Calculated properties

Crystal & Space group & Case & Method & Remark & Result & experiment \\
\hline
orthorhombic NbCoAl & Amm2, no. 38 & - & DFT (PBE) & - & lattice constant a 7.968 Å; lattice constant b 5.033 Å; lattice constant c 8.473 Å & - \\
tetragonal BaSrHf₂O₆ & P4/mmm, no. 123 & +1% [110] uniaxial strain & DFT (PBE) & doubtful: the cells may differ in a second way, such as a distortion that only some of them made, so their differences needn't come from the stated change & lattice constant a 5.920 Å; lattice constant c 4.180 Å; density 7.685 g/cm³; mean distance to the nearest neighbour 2.238 Å; shortest distance from Sr to its first shell of neighbours 2.784 Å; longest distance from Sr to its first shell of neighbours 3.110 Å & - \\
thortveitite-type Cd₂V₂O₇ & - & - & PBE+U & - & lattice constant a 7.148 Å; lattice constant b 9.235 Å; lattice constant c 5.101 Å; β of the conventional cell 103.5 ° & a = 7.088, b = 9.091, c = 4.963 Å (on the paper's own axes) \\
orthorhombic SiO₂ & Imma, no. 74 & -0.8% (100) biaxial strain & DFT (PBE) & - & lattice constant a 5.320 Å; lattice constant b 9.606 Å; lattice constant c 8.858 Å; density 1.763 g/cm³; mean distance to the nearest neighbour 1.613 Å; shortest distance from O to its first shell of neighbours 1.604 Å & unstrained SiO2 (α-tridymite): density 2.27 g/cm³ (298 K) \\
monoclinic MgGeO₃ & Cm, no. 8 & - & DFT (PBE) & - & lattice constant a 12.70 Å; lattice constant b 3.005 Å; lattice constant c 6.060 Å; density 4.284 g/cm³; mean distance to the nearest neighbour 1.847 Å; β of the conventional cell 103.7 ° & MgGeO3 (ilmenite, R-3): density 4.97 g/cm³ \\
cubic HgZn₂Sn & F4̄3m, no. 216 & at 4 gigapascals & DFT (PBEsol) & - & lattice constant a 6.743 Å; density 9.751 g/cm³; mean distance to the nearest neighbour 2.920 Å; shortest distance from Zn to its first shell of neighbours 2.920 Å; longest distance from Zn to its first shell of neighbours 2.920 Å; change in volume -5.484 % & - \\
hexagonal BP & P6₃/mmc, no. 194 & +1% [11̄00] uniaxial strain & rev-vdW-DF2 & - & lattice constant a 3.232 Å; lattice constant c 7.103 Å; density 2.173 g/cm³; mean distance to the nearest neighbour 1.857 Å; shortest distance from P to its first shell of neighbours 1.857 Å; longest distance from P to its first shell of neighbours 1.866 Å & unstrained BP (cubic, F-43m): density 2.97 g/cm³ \\
monoclinic LiAgF₂ & Cm, no. 8 & -1.6% [100] uniaxial strain & DFT (PBEsol) & - & lattice constant a 10.40 Å; lattice constant b 2.860 Å; lattice constant c 10.10 Å; density 5.535 g/cm³; mean distance to the nearest neighbour 2.043 Å; shortest distance from F to its first shell of neighbours 1.903 Å & - \\
rhombohedral MgPtO₂ & R3̄m, no. 166 & - & DFT (PBE) & - & lattice constant a 2.964 Å; lattice constant c 18.37 Å; density 8.956 g/cm³; mean distance to the nearest neighbour 1.966 Å; shortest distance from Pt to its first shell of neighbours 1.939 Å; longest distance from Pt to its first shell of neighbours 1.939 Å & - \\
monoclinic ordered NiGe₀.₅Si₀.₅ & P2₁/m, no. 11 & - & DFT (PBE) & - & lattice constant a 5.294 Å; lattice constant b 3.406 Å; lattice constant c 5.762 Å; density 6.973 g/cm³; mean distance to the nearest neighbour 2.317 Å; β of the conventional cell 90.04 ° & - \\
4H-SnS₂ & P6₃mc, no. 186 & - & PBE+D3(BJ) & - & lattice constant a 3.666 Å; lattice constant c 11.64 Å; density 4.482 g/cm³; mean distance to the nearest neighbour 2.582 Å & a = 3.649 Å (C27 polytype); SnS2 (α): density 4.5 g/cm³ \\
AgAsSe2 & R-3m & - & r2SCAN meta-GGA & - & lattice constant a 3.892 Å; lattice constant c 19.60 Å; density 6.600 g/cm³; mean distance to the nearest neighbour 2.754 Å & a = 3.915, c = 20.376 Å (diffraction) \\
tetragonal Pb₂SnTiO₆ & P4/mmm, no. 123 & - & DFT (PBE) & - & lattice constant a 4.060 Å; lattice constant c 8.061 Å; density 8.459 g/cm³; mean distance to the nearest neighbour 2.156 Å; shortest distance from Pb to another atom 2.802 Å & - \\
orthorhombic Ba₃TaTi₂O₉ & Cmmm, no. 65 & +0.5% [001] uniaxial strain & DFT (PBEsol) & - & lattice constant a 5.665 Å; lattice constant b 16.99 Å; lattice constant c 4.031 Å; density 7.126 g/cm³; mean distance to the nearest neighbour 2.151 Å; shortest distance from Ti to its first shell of neighbours 1.977 Å & - \\
hexagonal La₂VMoN₄ & P6̄m2, no. 187 & +3% (0001) biaxial strain & DFT (PBEsol) & - & lattice constant a 3.158 Å; lattice constant c 11.59 Å; density 7.978 g/cm³; mean distance to the nearest neighbour 2.238 Å; shortest distance from N to its first shell of neighbours 2.145 Å; longest distance from N to its first shell of neighbours 2.568 Å & - \\
Hg2SSe & P3m1 & +1.5% uniaxial strain along [0001] & DFT (PBE) & - & lattice constant a 4.315 Å; lattice constant c 7.205 Å; density 7.323 g/cm³; mean distance to the nearest neighbour 2.634 Å; shortest distance from Hg to its first shell of neighbours 2.607 Å; longest distance from Hg to its first shell of neighbours 2.730 Å & - \\